Computed values

Crystal & Space group & Method & B$_0$ [GPa] & experiment \\
\hline
ZnRuO$_4$ & P2$_1$/c & r²SCAN & 149 & - \\
Ca$_2$Sb$_2$O$_7$ & Fd$\bar{3}$m & r2SCAN+rVV10 & 167 & Ca2Sb2O7 (Imma): bulk modulus 154.6 GPa (295 K, high-pressure X-ray diffraction to 9.23 GPa) \\
Lu$_3$Ir & Pnma & r2SCAN+rVV10 & 78 & - \\
Al$_2$SnO$_5$ & Cmcm & r2SCAN+rVV10 & 190 & - \\
Ni4Sn3Si & P21/m & r²SCAN & 120 & - \\
CoNiPt2 & P4/mmm & r²SCAN & 228 & - \\
olivine Mn$_2$GeO$_4$ & - & r²SCAN & 122 & bulk modulus 123 GPa (olivine, powder, 300 K, high-pressure synchrotron x-ray diffraction) \\
Y$_2$HfCu$_4$Ge$_4$ & Imm2 & r²SCAN & 119 & - \\
Y$_2$Sc$_2$Ge$_2$O & I4/mmm & r²SCAN & 100 & - \\
AgMg2AlTe4 & I-42m & r2SCAN+rVV10 & 43 & - \\
Sc$_3$Al$_2$B$_2$ & Cmmm & r²SCAN & 110 & - \\
BaGaN & C2/m & r²SCAN & 47 & - \\
BiO2 & C2/c & r2SCAN+rVV10 & 93 & - \\
Lu$_2$Mo$_4$O$_{15}$ & P$\bar{1}$ & r2SCAN+U & 70 & - \\
GdTiO$_3$ & Pnma & r2SCAN+U & 188 & - \\
CuSc$_5$Se$_4$ & I4/m & r2SCAN+rVV10 & 85 & - \\